DFT results

KLaTi2O6 [#38], starting from the monoclinic Cm structure / PBEsol+U / energy per atom referenced to the Amm2 structure 0.00 meV per atom
SrRhCl6 [R-3m] / DFT-PBEsol / stiffness matrix element C44 16.49 GPa / maximum spin magnetic moment on a single atom 0.526 Bohr magnetons
BaSrPt2Zn3 [#8] / HSEsol / theoretical Eg 0.00 eV
Zr2TiCrS8 [P-3m1] / rev-vdW-DF2 / density of electronic states g(E) within roughly 0.4 eV on either side of the Fermi level 0.328 states/eV per atom / spin polarization P close to the Fermi level 46.42 % / maximum spin magnetic moment on a single atom 2.480 Bohr magnetons
Zr6C [#162] / HSE12s / theoretical Eg 0.00 eV
ZrNi2In5 [#139] / DFT (r2SCAN) / volume per atom 18.7 Å3/atom
Co3Ni5 [#123], cell parameters taken from Co3Cu5 / hybrid DFT (HSE06) / density of electronic states g(E) within roughly 0.2 eV on either side of the Fermi level 0.431 states/eV per atom / spin polarization P close to the Fermi level -53.30 % / maximum spin magnetic moment on a single atom 2.170 Bohr magnetons
AlB2-type CrB2, +2% isotropic strain within the (0001) plane / BLYP+SOC / density of electronic states g(E) within roughly 0.2 eV on either side of the Fermi level 0.879 states/eV per atom / maximum spin magnetic moment on a single atom 0.516 Bohr magnetons / maximum magnitude of the site-projected orbital moment 0.022 Bohr magnetons; vs observed: unstrained CrB2 (hexagonal C32 (AlB2-type), P6/mmm): ordered moment 0.5 μB (single crystal, for Cr, neutron scattering)
In4SnS4 [Pa-3], on the lattice of In4SnSe4 / DFT (LDA) / reciprocal of the direction-averaged inverse hole effective mass 0.416 m₀
Na3CrH6 [#12], -1.5% (001) biaxial strain, out-of-plane dimension fixed / DFT-PBEsol / maximum spin magnetic moment on a single atom 2.635 Bohr magnetons / median energy of optical excitations 6.063 eV / strain-induced change in total energy 1.799 meV per atom / average in-plane normal stress (+ tensile, − compressive) -1.288 GPa
Sr4N2FBr [#166] / DFT-PBEsol / volume per atom 21.1 Å3/atom
Li5HF4 [#166], +4.5% (0001) biaxial strain, out-of-plane dimension fixed / hybrid DFT (HSE06) / theoretical Eg 6.32 eV